Formula  Symmetry  System  Theory  Remark  Result  experiment
Ga6 P1 Sb5  Pm, #6  neutral antimony-site vacancy (VSb) (site 2 of 5), pure-element reservoirs, 24-atom supercell  PET-OMat-S (machine-learned potential)  -  formation energy 2.3 eV  -
Se2 W1  -  indium substitutional on tungsten (InW) in a sheet, substituted fraction x = 1/12  DFT-LDA  doubtful  electron work function 5.3 eV  -
Mg1 S3 Zn2  Cmc2<sub>1</sub>, #36  -  DFT (PBEsol)  -  calculated E<sub>g</sub> (direct) 2.565 eV  -
Co2 Fe1 Pt1  I-4m2, #119  (1 0 0)-oriented surface, slab thickness = 3.6 Å  BEEF-vdW  -  electron work function 4.9 eV  -
Ir1 Pd2 Sn4  -  film with its surfaces parallel to the (10-11) planes, roughly 11 angstroms thick, using the ordered phase's crystallographic axes, outermost tin atoms replaced by lead  DFT (PBEsol)  -  electron work function 4.0 eV  -
Ba2 Ge1 O6 Zr1  Fm-3m, #225  neutral copper at an interstitial site (Cu<sub>i</sub>), 40-atom supercell  AK13  doubtful: the moment doesn't fit the electron count, so bands are partly filled on this k-mesh  net spin magnetisation per cell 0.792 Bohr magnetons; largest local spin magnetic moment μ<sub>spin</sub> 0.235 Bohr magnetons  -
2H-SnS<sub>2</sub>  P-3m1, #164  cadmium substitutional on tin (CdSn), substituted fraction x = 1/9  r2SCAN+rVV10  -  a-axis length 3.678 Å; lattice constant c 5.741 Å; ⟨d⟩ from the doped site to its 6 NNs 2.639 Å; volume change per atom -2.841 %  -
In5 Ti2  P4/mbm, #127  (1 0 0)-oriented surface, slab thickness = 5.0 Å  DFT (r2SCAN)  -  electronic density of states near the Fermi level (within about 0.2 eV) 1.318 states/eV per atom  -
S2 Se2 Sn1 Ta1  P-1, #2  -  rVV10  -  electronic density of states near the Fermi level (within about 0.4 eV) 0.346 states/eV per atom  -
Zr2MoW3O16  P1  -  DFT (PBEsol)  -  formation energy per atom -2.5 eV/atom  -
Nb1 Pd2 Pt5  I4/mmm, #139  tantalum substitutional on niobium (TaNb), substituted fraction x = 1/5  PBEsol+DMFT  -  largest paramagnetic-state d-shell local moment at long times 0.046 Bohr magnetons; max. d-shell μ<sub>inst</sub> 1.692 Bohr magnetons  -
Ba2In3Ga4Sn  P-4m2  neutral In-on-Ga antisite (site 3 of 3), 30-atom cell  hybrid DFT (HSE06)  -  electronic density of states near the Fermi level (within about 0.4 eV) 0.288 states/eV per atom  -
CaAg4P2  P42/mnm  -  MS-B86bl  doubtful: it includes the strain energy of another functional's geometry  formation energy per atom -0.3 eV/atom  -
Ga3 N5 Sr3  P-1, #2  neutral strontium-site vacancy (VSr) (site 3 of 3), pure-element reservoirs, 44-atom supercell  PBEsol+D3  doubtful: it includes the strain energy of another functional's geometry  formation energy 5.9 eV  -
Cu2SiS3  Cm  -  DD-r2SCANH  -  calculated largest eigenvalue gap in the neighborhood of the Fermi level 2.497 eV; calculated energy of the lowest unoccupied state relative to the highest occupied state 2.497 eV  Cu2SiS3 (Cc): band gap 2.56 eV (powder)
Pt5 Sc2 Zn1  Pbam, #55  -  DFT (PBEsol)  -  electronic density of states near the Fermi level (within about 0.4 eV) 0.155 states/eV per atom; G<sub>H</sub> 95.13 GPa; aggregate Young's modulus Y (VRH) 246.9 GPa; Voigt-Reuss-Hill Poisson ratio ν<sub>VRH</sub> 0.298; isotropic aggregate V<sub>P</sub> 4.646 km/s; v<sub>t</sub> (polycrystal) 2.493 km/s  -